formula & space group & system & experiment & method & calculated bandgap energy [eV] \\
\hline
AlBaGeH & P3m1 & (0001) plane strained biaxially by -2% & - & DFT-PBEsol & 0.8 \\
hexagonal-diamond germanium & P63/mmc & pressurized to 6 GPa & - & DFT-HSE06 & 0.5 \\
zinc-blende ZnS & - & +1% axial strain in the [110] direction & unstrained ZnS (β, F-43m): band gap 3.6 eV (0 K) & PBE+D3 & 2.4 \\
aluminum phosphate & I-4 & pressurized to 4 GPa & AlPO4 (phase not stated) at ambient pressure: optical gap 8.1 eV & HSE06@PBE & 8.1 \\
rock-salt barium sulfide & Fm-3m & - & optical gap 3.88 eV (at an unstated temperature) & WC & 2.0 \\
zircon (ZrSiO4) & - & - & band gap 7.1 eV (estimate from synchrotron-excited luminescence spectra) & PBE0@PBE & 7.6 \\
ordered In0.5Ga0.5N & P-4m2 & - & In0.5Ga0.5N (alloy, wurtzite, P63mc): band gap 1.75 eV (film, 295 K, optical absorption) & DFT-PBEsol & 0.3 \\
GaSc2N3 & I4/mmm & - & - & DFT-PBE & 0.5 \\